We ran r2SCAN on a (010)-oriented surface of orthorhombic iron silicide (Fe₅Si) (Cmmm, no. 65) (17.7 Å thick film) and found that its computed band gap is 0.00 eV. We ran LDA on a (100)-oriented orthorhombic Mg₃SSe₂ surface (Immm, no. 71) (3.8 Å thick film) and found that its computed band gap is 1.98 eV. We ran HSE06 on Au3Ag3In2 (Pmmm) and found that its computed band gap is 0.00 eV. We ran HSE06 on a (001)-oriented surface of orthorhombic scandium palladium silicide (ScPdSi) (Pnma, no. 62) (3.7 Å thick film) and found that its computed band gap is 0.00 eV. In the lab, bulk ScPdSi (Pnma) shows a band gap of 0 eV (a metal, no gap).